{"formula": "trigonal AgZnRuF6", "sg": "P-31c", "xc": "r²SCAN", "heat of formation [eV atom⁻¹]": -1.92}
{"formula": "hexagonal Ba2Mg6Al3", "sg": "P-62m", "xc": "r²SCAN", "heat of formation [eV atom⁻¹]": -0.06}
{"formula": "tetragonal Cu4Au3", "sg": "I4/mmm", "xc": "r²SCAN", "heat of formation [eV atom⁻¹]": -0.02}
{"formula": "orthorhombic K2C2O4", "sg": "Pbam", "experiment": "formation enthalpy -1347 kJ/mol (powder, 298.15 K, solution calorimetry)", "xc": "r²SCAN", "heat of formation [eV atom⁻¹]": -1.68}
{"formula": "triclinic ZnSnP2O7", "sg": "P-1", "xc": "r²SCAN", "heat of formation [eV atom⁻¹]": -2.07}
{"formula": "trigonal Cs3LiPu2Br9", "sg": "P-3m1", "xc": "r2SCAN+rVV10", "heat of formation [eV atom⁻¹]": -1.98}
{"formula": "tetragonal Ti4PdAl", "sg": "P4/mmm", "xc": "r²SCAN", "heat of formation [eV atom⁻¹]": -0.38}
{"formula": "cubic La7Sn", "sg": "Fm-3m", "xc": "r²SCAN", "heat of formation [eV atom⁻¹]": -0.22}